Computed values

Within WC, hexagonal TaNi$_{6}$Zn (P$\bar{6}$m2) is found to have a N(E) within ~0.2 eV of E$_{F}$ of 0.657 states/eV per atom.
Within PBEsol, MoPt2-type VPt$_{2}$ (-2.25% biaxial strain in the (010) plane, other dimensions held) is found to have a N(E) within ~0.2 eV of E$_{F}$ of 0.623 states/eV per atom, a mean Fermi speed of 5.111 10⁵ m/s, a strain energy of 29.23 meV/atom and an average in-plane stress (tensile positive) of -15.60 GPa.
Within BEEF-vdW, trigonal TaWS$_{2}$Te$_{2}$ (P3m1) is found to have a N(E) within ~0.2 eV of E$_{F}$ of 0.564 states/eV per atom.
Within SCAN, cubic Cu$_{3}$AsS$_{4}$ (P$\bar{4}$3m) is found to have a N(E) within ~0.2 eV of E$_{F}$ of 0.287 states/eV per atom.
orthorhombic BaMgZn$_{2}$ (Amm2) was studied in rev-vdW-DF2, where its N(E) within ~0.2 eV of E$_{F}$ equals 0.651 states/eV per atom and its mean Fermi speed equals 4.743 10⁵ m/s.
Within PBEsol, Ti4ZnInO2 (P-6m2) (+1.2% biaxial strain in the (10-10) plane) is found to have a N(E) within ~0.2 eV of E$_{F}$ of 0.662 states/eV per atom, a strain energy of 3.059 meV/atom and an average in-plane stress (tensile positive) of 2.996 GPa.
Within WC, ScSbS2 (C2/c) is found to have a N(E) within ~0.2 eV of E$_{F}$ of 0.162 states/eV per atom.
L21 TaCo$_{2}$Al (-2.25% biaxial strain in the (001) plane, other dimensions held) was studied in PBEsol, where its N(E) within ~0.2 eV of E$_{F}$ equals 0.544 states/eV per atom, its mean Fermi speed equals 2.695 10⁵ m/s, its spin polarisation near the Fermi level equals 6.38 %, its highest spin magnetic moment among all atomic sites equals 0.921 Bohr magnetons, its strain energy equals 20.98 meV/atom and its average in-plane stress (tensile positive) equals -11.89 GPa. Measurements on unstrained TaCo2Al (Fm-3m) find an ordered moment of 0.75 μB (for Co).
rhombohedral SrZn (R$\bar{3}$m) was studied in PBEsol, where its N(E) within ~0.2 eV of E$_{F}$ equals 0.880 states/eV per atom, its mean Fermi speed equals 3.541 10⁵ m/s, its polarization-averaged intraband plasma energy equals 3.582 eV, its Drude ħω_p (ab-plane component) equals 3.662 eV, its c-axis unscreened plasma energy equals 3.416 eV and its mean ρ$_{0}$ × λ over crystal directions equals 19.11 10⁻¹⁶ Ω m².
tetragonal NbMoVCrC$_{2}$ (P4mm) was studied in PBEsol, where its N(E) within ~0.2 eV of E$_{F}$ equals 0.530 states/eV per atom, its Hill shear modulus equals 161.3 GPa, its E$_{Hill}$ equals 405.6 GPa, its second-order elastic constant C$_{11}$ equals 478.8 GPa, its second-order elastic constant C$_{12}$ equals 235.9 GPa and its second-order elastic constant C$_{13}$ equals 145.6 GPa.
MgLa4Ga (P4/mmm) was studied in WC (remark: doubtful), where its N(E) within ~0.2 eV of E$_{F}$ equals 1.417 states/eV per atom.
Within LDA (VWN), tetragonal CdSnSe$_{2}$ (P4/mmm) is found to have a N(E) within ~0.2 eV of E$_{F}$ of 0.206 states/eV per atom.
PbTe3 (P4/mmm) (on the lattice of SnTe3) was studied in MS-PBEl (remark: doubtful), where its N(E) within ~0.2 eV of E$_{F}$ equals 0.438 states/eV per atom and its mean Fermi speed equals 10.32 10⁵ m/s.
MgCrH6 (R-3) was studied in PBEsol+SOC, where its N(E) within ~0.2 eV of E$_{F}$ equals 0.115 states/eV per atom, its highest spin magnetic moment among all atomic sites equals 2.219 Bohr magnetons and its highest atom-resolved orbital moment m$_{L}$ in absolute value equals 0.010 Bohr magnetons.
tetragonal TaRu$_{2}$Si (P4/mmm) was studied in BEEF-vdW, where its N(E) within ~0.2 eV of E$_{F}$ equals 0.663 states/eV per atom and its mean Fermi speed equals 4.479 10⁵ m/s.
tetragonal PtGeSi (P4/nmm) was studied in HSE03+SOC, where its N(E) within ~0.2 eV of E$_{F}$ equals 0.286 states/eV per atom.
Within PBEsol, tetragonal Al$_{4}$NAs$_{2}$Bi (I$\bar{4}$) is found to have a N(E) within ~0.2 eV of E$_{F}$ of 0.131 states/eV per atom.
orthorhombic TiW (Pmm2) was studied in r2SCAN (remark: doubtful: the average over energy may be far from the value at the Fermi level itself, and can even change the other way), where its N(E) within ~0.2 eV of E$_{F}$ equals 0.722 states/eV per atom.
Au2SnCuIn2 (P-4m2) was studied in r²SCAN-L, where its N(E) within ~0.2 eV of E$_{F}$ equals 0.383 states/eV per atom.
rhombohedral CaLa$_{2}$Ir (R3m) (at 4 GPa) was studied in HSE06, where its N(E) within ~0.2 eV of E$_{F}$ equals 0.975 states/eV per atom and its mean Fermi speed equals 3.320 10⁵ m/s.
SrAuCuSi2 (I-4m2) (+1.6% uniaxial strain along [001]) was studied in PBEsol, where its N(E) within ~0.2 eV of E$_{F}$ equals 0.308 states/eV per atom, its strain energy equals 1.774 meV/atom and its longitudinal stress in uniaxial tension (+) or compression (−) equals 1.981 GPa.
Within PBEsol, rock-salt indium nitride (-0.5% uniaxial strain along [111]) is found to have a N(E) within ~0.2 eV of E$_{F}$ of 0.018 states/eV per atom, a strain energy of 0.295 meV/atom and a longitudinal stress in uniaxial tension (+) or compression (−) of -1.508 GPa.
orthorhombic TaNbMn (Imma) was studied in HSE06 (remark: doubtful: it relaxed to a cell whose proportions differ from the given one's by over 8%), where its N(E) within ~0.2 eV of E$_{F}$ equals 0.629 states/eV per atom, its spin polarisation near the Fermi level equals 40.44 % and its highest spin magnetic moment among all atomic sites equals 3.473 Bohr magnetons.
tetragonal BaZn$_{3}$Ga (I4mm) was studied in PBEsol, where its N(E) within ~0.2 eV of E$_{F}$ equals 0.599 states/eV per atom, its Hill shear modulus equals 22.60 GPa, its E$_{Hill}$ equals 59.33 GPa, its second-order elastic constant C$_{11}$ equals 102.5 GPa, its second-order elastic constant C$_{12}$ equals 12.35 GPa and its second-order elastic constant C$_{13}$ equals 44.21 GPa.